Formula  Symmetry  System  experimental value  Method  Remark  Theoretical band gap [eV]
ordered In0.5Ga0.5Se  R3m, No. 160  -  -  GW (G0W0@PBE)  -  1.11
27R-silicon carbide  -  +4.5% uniaxial strain along [0001], other dimensions held  unstrained SiC (phase not stated): band gap = 3.2 eV  GFN1-xTB (tight binding)  -  2.22
Ca5Ga2As6  Pbam, No. 55  -2.4% biaxial strain in the (100) plane  -  PBE0  -  1.46
LiTi8O13  R-3, No. 148  at 2 GPa  -  GFN1-xTB (tight binding)  -  0.00
WO3  Pm-3m  +2% biaxial strain in the (001) plane  unstrained WO3 (P21/c): band gap = 2.7 eV  PBE0@PBE  -  2.66
BSb (boron antimonide)  P6_3/mmc, No. 194  -  -  PBE0  doubtful: the run may have ended in a false, metastable or unconverged electronic or spin state  0.00
HfSiO4  P-3m1  on the lattice of GeSiO4  unstrained HfSiO4 (amorphous): band gap = 6.0 eV  HSE06@PBE  -  5.38
2H-WSSe  -  -  WSSe (P3m1): optical gap = 1.9 eV (film, 1 layer, 0 K, photoluminescence)  optB88-vdW  -  0.82
ordered Ga0.25Al0.75  Cmmm, No. 65  -  -  WC  -  0.00
ordered Ta0.5Nb0.5N  P-6m2, No. 187  -2.4% biaxial strain in the (0001) plane  -  GGA-PBEsol  -  0.00
W4Se7S  Cm  +2.25% shear strain between [001] and [010]  -  optB88-vdW  -  0.84
CuTe2I  -  sheet  -  PBE+D3(BJ)  -  0.94
zinc blende beryllium sulfide  F-43m, No. 216  -2% uniaxial strain along [001]  unstrained BeS (F-43m): band gap = 5.5 eV  r2SCAN meta-GGA  -  3.34
ordered Hf0.5Zr0.25Ti0.25Se2  P-42m, No. 111  -  -  HSE03  -  0.81
Tl2SiBrI5  I4mm, No. 107  on the lattice of Cs2SiBrI5  -  B3LYP  -  1.47
Cd4HgZnS6  Cm, No. 8  -  -  WC  -  0.65